{"compound": "TaNi3AlGa", "space_group": "P4mm", "method": "LDA", "density of states within about 0.2 eV of the Fermi energy [states/eV per atom]": 0.683}
{"compound": "NiAu4", "space_group": "I4/mmm", "method": "PBEsol", "θD^el [K]": 182.8}
{"compound": "WCrPd6", "space_group": "Pmm2", "method": "HSE06", "density of states within about 0.4 eV of the Fermi energy [states/eV per atom]": 0.466, "spin polarization near the Fermi level [%]": 2.40, "maximum site-projected spin moment [μB]": 3.717}
{"compound": "TlHgSbBr6", "space_group": "P312", "method": "PBEsol", "remark": "without LO-TO splitting", "highest Γ-point phonon frequency [1/cm]": 156}
{"compound": "SnSc4Te7", "space_group": "P-3m1", "method": "rev-vdW-DF2", "ΔHf [eV per atom]": -1.03}
{"compound": "CsGaSe3", "space_group": "Cc", "system": "sheared by +1.5% between the [100] and [010] axes", "method": "HSE06", "average nearest-neighbor distance ⟨dNN⟩ [Å]": 2.647, "shortest Cs–neighbor distance in the first coordination shell [Å]": 3.717, "maximum distance from Cs to its first-shell neighbors [Å]": 4.050}
{"compound": "C28H16S2", "space_group": "P21/c", "system": "at 4.5 gigapascals", "method": "HISS", "calculated Eg (direct) [eV]": 2.809}
{"compound": "TiVFeCo", "space_group": "F-43m", "method": "r2SCAN", "lattice parameter a [Å]": 5.868, "mass density [g/cm3]": 7.021, "average nearest-neighbor distance ⟨dNN⟩ [Å]": 2.541, "shortest V–neighbor distance in the first coordination shell [Å]": 2.541, "maximum distance from V to its first-shell neighbors [Å]": 2.541}
{"compound": "palmierite-type Ba3Nb2O8", "space_group": "R-3m", "method": "TASK", "calculated Eg (direct) [eV]": 6.290}
{"compound": "Ta2WAl", "space_group": "P4/mmm", "method": "optPBE-vdW", "density of states within about 0.2 eV of the Fermi energy [states/eV per atom]": 0.572, "average electron speed at the Fermi level [10⁵ m/s]": 3.577, "Hill-averaged shear modulus GH [GPa]": 82.50, "Hill-averaged Young's modulus [GPa]": 216.7, "C11 [GPa]": 264.7, "C12 [GPa]": 170.0}
{"compound": "LuScO3 (lutetium scandium oxide)", "space_group": "R3m", "method": "SevenNet-l3i5+D3(BJ) (machine-learned potential)", "ΔHf [eV per atom]": -3.63}
{"compound": "CoMo2Si2", "space_group": "C2/m", "method": "TM", "calculated band-gap energy [eV]": 0.00}
{"compound": "FeIr3", "space_group": "P63/mmc", "method": "r2SCAN", "remark": "not the ground state; doubtful", "density of states within about 0.2 eV of the Fermi energy [states/eV per atom]": 0.942}
{"compound": "TiAgPtAl", "space_group": "I-4m2", "method": "HSE06", "ΔHf [eV per atom]": -0.66}
{"compound": "Cd2Zn2Se3Te", "space_group": "C2", "method": "mBEEF", "me* [m_0]": 0.11}
{"compound": "LaHgPb", "space_group": "P63mc", "method": "LDA (VWN)", "density of states within about 0.2 eV of the Fermi energy [states/eV per atom]": 0.660}
{"compound": "Zr3O5", "space_group": "C2/c", "method": "r2SCAN", "calculated band-gap energy [eV]": 0.00}
{"compound": "C2H6Cd", "space_group": "P21/c", "system": "at 6 gigapascals", "method": "HSE06+D3(BJ)", "calculated Eg (direct) [eV]": 5.026}
{"compound": "RuPt2Ni2Ga5", "space_group": "P4mm", "system": "at 6 gigapascals", "method": "r²SCAN+rVV10", "calculated band-gap energy [eV]": 0.00}
{"compound": "LiSeAsS", "space_group": "Cm", "method": "SCAN", "volume [Å³/atom]": 20.5}
{"compound": "CaEuMg4Cu4", "space_group": "P-1", "method": "HSE06", "ΔHf [eV per atom]": -0.09}
{"compound": "Mo4Ir3Ni3", "space_group": "P3m1", "method": "MACE-MPA-0 (machine-learned potential)", "remark": "without LO-TO splitting", "highest Γ-point phonon frequency [1/cm]": 220}
{"compound": "BaFeS2O8", "space_group": "P-3m1", "system": "+1.5% uniaxial strain along [0001], other dimensions held", "method": "r²SCAN0", "net magnetization [μB per atom]": 0.33}
{"compound": "Lu3Pb7", "space_group": "Cmmm", "method": "PBEsol", "remark": "doubtful", "density of states within about 0.2 eV of the Fermi energy [states/eV per atom]": 0.461}
{"compound": "Hg2Ge2PAs3", "space_group": "C2", "system": "+0.5% equibiaxial strain in (001)", "method": "SG4", "energy difference ΔE with respect to the unstrained lattice [meV per atom]": 0.406, "average in-plane stress (tensile positive) [GPa]": 0.600}
{"compound": "Y2AsSb", "space_group": "P3m1", "method": "AM05", "density of states within about 0.2 eV of the Fermi energy [states/eV per atom]": 0.174}
{"compound": "CuAgP2N4", "space_group": "I-4", "method": "r2SCAN", "volume [Å³/atom]": 10.3}
{"compound": "SrHfF6", "space_group": "R-3", "method": "r2SCAN", "volume [Å³/atom]": 21.6, "experiment": "SrHfF6 (P21/c): volume 15.94 Å³/atom (293 K, diffraction)"}
{"compound": "BaCaCuZn4Ge3", "space_group": "P-4m2", "system": "under biaxial strain of +3% in the (001) plane, other dimensions fixed", "method": "HSE06", "density of states within about 0.4 eV of the Fermi energy [states/eV per atom]": 0.287, "energy difference ΔE with respect to the unstrained lattice [meV per atom]": 13.35, "average in-plane stress (tensile positive) [GPa]": 3.206}
{"compound": "Ti3TaCN", "space_group": "Amm2", "method": "MACE-MPA-0 (machine-learned potential)", "remark": "without LO-TO splitting", "highest Γ-point phonon frequency [1/cm]": 607}
{"compound": "LaFI2", "space_group": "R3m", "method": "DD-RSH-CAM", "calculated band-gap energy [eV]": 4.59}
{"compound": "Mo3RuIrPt", "space_group": "Amm2", "system": "at 16 gigapascals", "method": "revTPSS", "calculated band-gap energy [eV]": 0.00}